Task: estimate the r²SCAN result for Cu24MnSn3W4S32 (I-42m).
Answer: average volume per atom 18.6 Å³/atom

Task: estimate the r2SCAN+rVV10 result for SrSbO2Cl (Cmcm).
Answer: average volume per atom 18.4 Å³/atom

Task: estimate the r2SCAN+rVV10 result for Ni7GeC32O32 (R3) (no spin).
Answer: average volume per atom 16.1 Å³/atom

Q: What does r2SCAN+rVV10 give for TlHg3Se2 (thallium mercury selenide) (C2/m)?
A: The average volume per atom is 27.5 Å³/atom.

Q: What does r2SCAN+rVV10 give for CsDyCdSe3 (cesium dysprosium cadmium selenide) (Cmcm)?
A: The average volume per atom is 30.9 Å³/atom.
When it is measured, the volume is 31.00 Å³/atom (153 K, diffraction).

Task: estimate the HSE result for CaPb7Ti8O24 (calcium lead titanium oxide) (Pm-3m).
Answer: average volume per atom 12.0 Å³/atom

Task: estimate the r2SCAN+rVV10 result for CdC4N2H4Cl2 (C2/m).
Answer: average volume per atom 12.6 Å³/atom
When CdC4N2H4Cl2 (C2/m) is measured, the volume is 12.78 Å³/atom (295 K, diffraction).

Q: What does r²SCAN give for V6CrGe (vanadium chromium germanide) (Pm-3)?
A: The average volume per atom is 13.2 Å³/atom.

Task: estimate the r²SCAN result for intermetallic Fe5Zn3 (Cmmm).
Answer: average volume per atom 12.4 Å³/atom

Q: What does r²SCAN give for Ba2MnGe2OS6 (P-42_1m)?
A: The average volume per atom is 25.7 Å³/atom.

Task: estimate the r²SCAN result for intermetallic Zr5ZnPb3 (P6_3/mcm).
Answer: average volume per atom 22.0 Å³/atom

Q: What does r2SCAN+rVV10 give for scandium sesquiselenide (Sc2Se3) (Fddd) (no spin)?
A: The average volume per atom is 23.8 Å³/atom.

Q: What does r²SCAN give for GdNiRh (Imma)?
A: The average volume per atom is 16.5 Å³/atom.

Task: estimate the r²SCAN result for intermetallic Gd3Pd6Ga2 (Im-3m).
Answer: average volume per atom 19.2 Å³/atom

Task: estimate the r²SCAN result for Nb24As24Te24F (Fmmm) (no spin).
Answer: average volume per atom 21.3 Å³/atom

Task: estimate the r²SCAN result for intermetallic Ca3Pt2Zn (Pnma).
Answer: average volume per atom 23.8 Å³/atom

Task: estimate the r²SCAN result for stannite Cu2CdSnTe4.
Answer: average volume per atom 30.2 Å³/atom

Task: estimate the r²SCAN result for Zr3O3N2 (Cmcm).
Answer: average volume per atom 14.3 Å³/atom

Q: What does r2SCAN+rVV10 give for Tl4Zn3F10 (I4/mmm)?
A: The average volume per atom is 14.8 Å³/atom.

Task: estimate the HSE result for MgZn3O4 (magnesium zinc oxide) (Cm).
Answer: average volume per atom 11.9 Å³/atom

Task: estimate the r²SCAN result for Mn4FeGe3 (P-31m).
Answer: average volume per atom 13.9 Å³/atom

Q: What does r2SCAN+rVV10 give for KSb2Se4 (P-1)?
A: The average volume per atom is 29.2 Å³/atom.

Q: What does r²SCAN give for Ag16Hg7PdGe8O32 (P1)?
A: The average volume per atom is 14.7 Å³/atom.

Q: What does r²SCAN give for L21 Ru2CrGe?
A: The average volume per atom is 13.3 Å³/atom.